Calculated properties

As measured, Sc3As2 (Pnma) has a volume of 20.49 Å³/atom (diffraction). When Sc₃As₂ (R-3m) is calculated with optB88-vdW, the atomic volume is 22.7 A^3/atom.
Experimentally, unstrained TaGaO4 (P2/c) has a band gap of 4.61 eV (powder, diffuse reflectance). When wolframite-type TaGaO₄ (+1% uniaxial strain along [100], other dimensions held) is calculated with r2SCAN, the calculated band gap Eg is 4.05 eV.
When AlGaTeS (P3m1) is calculated with GAM, the calculated band gap Eg is 1.17 eV.
We ran r2SCAN on Lu₃LaO₆ (Pmn2₁) (+2% biaxial strain in the (100) plane, other dimensions held) and found that its average distance from each atom to its closest neighbor is 2.276 Å, its distance from oxygen to the closest atom in its first coordination shell is 2.173 Å and its longest O–neighbour distance in the first coordination sphere is 3.005 Å.
We ran LDA on SnPtZnLi (F-43m) (remark: without LO-TO splitting) and found that its maximum zone-center phonon frequency (no LO-TO splitting) is 335 cm⁻¹.
We ran r2SCAN on AlNi₆Zr (P4/mmm) (at 8 GPa) and found that its DOS near EF (about ±0.2 eV) is 0.675 states/eV per atom.
When Hf2TiZr6Ag3 (Cmmm) (+1.5% biaxial strain in the (001) plane) is calculated with PBEsol (remark: without LO-TO splitting), the maximum zone-center phonon frequency (no LO-TO splitting) is 210 cm⁻¹.
When VTa₂Si₂ (P4/mbm) is calculated with HSE06, the DOS near EF (about ±0.2 eV) is 0.438 states/eV per atom.
When ZnCdAl2Ga2O8 (C2/m) is calculated with HISS, the effective mass of electrons is 0.33 m_e.
We ran PBEsol+DMFT on MoZnN₂ (P6₃/mmc) (+1.5% biaxial strain in the (10-10) plane, other dimensions held) and found that its maximum long-time d-shell magnetic moment in the paramagnetic phase is 0.000 μB and its max. instantaneous d moment is 1.658 μB.
When Cr3Si-type Ta₃Si is calculated with PET-MAD-S 1.6 (machine-learned potential), the highest phonon frequency at q = 0 for the cell used in the calculation is 268.5 cm⁻¹.
We ran HSE06 on TlCaO₆Cl (P312) and found that its calculated direct gap Eg,dir is 2.644 eV.
When Si₄GeSn₃ (R3) is calculated with BLYP (remark: doubtful: it includes the strain energy of another functional's geometry), the formation enthalpy is 0.40 eV per atom.
We ran PBEsol on RbGeH2 (C2) and found that its effective mass of electrons is 0.41 m_e.
We ran PBEsol on SnCdAg₂Br₆ (R3) and found that its single-crystal elastic constant C13 is 34.40 GPa, its single-crystal elastic constant C33 is 48.68 GPa, its single-crystal elastic constant C44 is 7.99 GPa, its Poisson's ratio (Hill) is 0.414, its polycrystalline longitudinal sound velocity is 2.969 km/s and its vt (polycrystal) is 1.135 km/s.
When CoIrCaSi₂ (I-4m2) is calculated with PET-OMat-S (machine-learned potential), the atomic volume is 16.1 A^3/atom.